First-principles data

Calculations on Hf2Ti2N3Cl2 (P-3m1) with LDA yield a bulk modulus of 85 GPa.
Calculations on Lu5Sn3O (P6_3/mcm) with r2SCAN+rVV10 yield a bulk modulus of 90 GPa.
Calculations on Cu2ZnTi2Ta2O12 (P222) with r2SCAN+U yield a bulk modulus of 225 GPa.
Calculations on TaWB2 (Pmc2_1) with r2SCAN yield a bulk modulus of 329 GPa. In the lab, Ta0.5W0.5B (alloy, Cmcm) shows a bulk modulus of 337 GPa (radial X-ray diffraction in a diamond-anvil cell).